| formula | space group | system | theory | result | experiment |
|---|---|---|---|---|---|
| InSbO4 (indium antimonate) | P2_12_12, no. 18 | - | optB86b-vdW | volume per atom 12.3 A^3/atom | - |
| YPd2In | Fm-3m | (110) surface | r2SCAN | workfunction 3.61 eV | - |
| Si(111) with 1/3 ML each of As, H and Sb under +1.4% strain | - | - | r²SCAN | IP 5.06 eV; surface electron affinity 4.40 eV | - |
| Zn2GeO4 (zinc orthogermanate) | I-42d, no. 122 | - | r2SCAN | volume per atom 12.0 A^3/atom | Zn2GeO4 (R-3): volume 13.41 Å³/atom (diffraction) |